First-principles data

formula; symmetry; system; measured; theory; remark; result
Ga2AlSb3; P3m1; -; -; PET-MAD-S 1.6+D3(BJ) (machine-learned potential); -; "elastic modulus C44 23.57 GPa; Hill-averaged Poisson ratio 0.276; empirical-model Hv 4.136 GPa; aggregate compressional wave velocity VP 4.149 km s⁻¹; polycrystalline transverse sound velocity 2.309 km s⁻¹; Debye characteristic temperature from elastic data 250.2 K"
CuAu-I-type Ga₂AsSb; -; -; -; MACE-MPA-0 (machine-learned potential); -; "elastic modulus C44 39.05 GPa; Hill-averaged Poisson ratio 0.271; empirical-model Hv 4.146 GPa; aggregate compressional wave velocity VP 4.093 km s⁻¹; polycrystalline transverse sound velocity 2.293 km s⁻¹; Debye characteristic temperature from elastic data 254.1 K"
K1 O2 Sb1; R-3m; -; -; SevenNet-0 (machine-learned potential); -; "elastic modulus C44 22.10 GPa; Hill-averaged Poisson ratio 0.276; aggregate compressional wave velocity VP 4.435 km s⁻¹; polycrystalline transverse sound velocity 2.468 km s⁻¹; Debye characteristic temperature from elastic data 318.4 K"
Cu3 Fe3 Sn2; P-6m2; -; -; MACE-MPA-0 (machine-learned potential); -; elastic modulus C44 40.61 GPa
Ti2CO; R-3m; -; -; MACE-MPA-0 (machine-learned potential); -; "elastic modulus C44 100.6 GPa; Hill-averaged Poisson ratio 0.266; aggregate compressional wave velocity VP 8.531 km s⁻¹; polycrystalline transverse sound velocity 4.814 km s⁻¹; Debye characteristic temperature from elastic data 737.2 K"
rock-salt ScSb; -; -; -; DFT (PBE); -; elastic modulus C44 23.78 GPa
Mn1 Ru1 Ti1 V1; P4mm; -; -; PET-OMat-S (machine-learned potential); -; "elastic modulus C44 72.20 GPa; Hill-averaged Poisson ratio 0.297; aggregate compressional wave velocity VP 6.544 km s⁻¹; polycrystalline transverse sound velocity 3.516 km s⁻¹; Debye characteristic temperature from elastic data 493.5 K"
C2 W1 Zr1; P4/mmm; lattice fixed to that of ZrTaC₂; -; PET-OMat-S (machine-learned potential); -; "elastic modulus C44 150.6 GPa; Hill-averaged Poisson ratio 0.230; aggregate compressional wave velocity VP 6.622 km s⁻¹; polycrystalline transverse sound velocity 3.922 km s⁻¹; Debye characteristic temperature from elastic data 564.5 K"
Al1 Ga3 S6; R3; -; -; MACE-MPA-0 (machine-learned potential); -; "elastic modulus C44 15.17 GPa; Hill-averaged Poisson ratio 0.379; aggregate compressional wave velocity VP 5.572 km s⁻¹; polycrystalline transverse sound velocity 2.463 km s⁻¹; Debye characteristic temperature from elastic data 312.7 K"
B1 Hf2 Ir3 Li3; R3m; -; -; PET-OMat-S (machine-learned potential); -; elastic modulus C44 45.56 GPa
Al1 Lu1 O6 Sc2; R3; -; -; SevenNet-l3i5 (machine-learned potential); -; "elastic modulus C44 81.99 GPa; Hill-averaged Poisson ratio 0.295; aggregate compressional wave velocity VP 6.966 km s⁻¹; polycrystalline transverse sound velocity 3.753 km s⁻¹; Debye characteristic temperature from elastic data 554.4 K"
B2 Ta1 Ti1; R-3m; -; -; MACE-MPA-0 (machine-learned potential); -; "elastic modulus C44 180.5 GPa; Hill-averaged Poisson ratio 0.259; aggregate compressional wave velocity VP 6.904 km s⁻¹; polycrystalline transverse sound velocity 3.935 km s⁻¹; Debye characteristic temperature from elastic data 571.6 K"
TiSiC2; P3m1; -; -; PET-OMAD-S (machine-learned potential); -; "elastic modulus C44 51.35 GPa; Hill-averaged Poisson ratio 0.308; aggregate compressional wave velocity VP 8.974 km s⁻¹; polycrystalline transverse sound velocity 4.723 km s⁻¹; Debye characteristic temperature from elastic data 694.0 K"
Co1 Mg1 O6 Zn4; P3m1; -; -; MACE-MPA-0 (machine-learned potential); not the ground state; elastic modulus C44 37.84 GPa
Al2 Ru1; I4/mmm; -; Al2 Ru1 (orthorhombic TiSi2 type, Fddd): Debye temperature = 520 K (ceramic, from elastic constants, ultrasonic pulse echo); DFT (PBE); -; "elastic modulus C44 165.8 GPa; Hill-averaged Poisson ratio 0.205; aggregate compressional wave velocity VP 7.323 km s⁻¹; polycrystalline transverse sound velocity 4.460 km s⁻¹; Debye characteristic temperature from elastic data 608.9 K"
Ag; -; -; C44 = 45.4 GPa (fcc, single crystal, 298 K, adiabatic); DFT (PBEsol); -; elastic modulus C44 53.32 GPa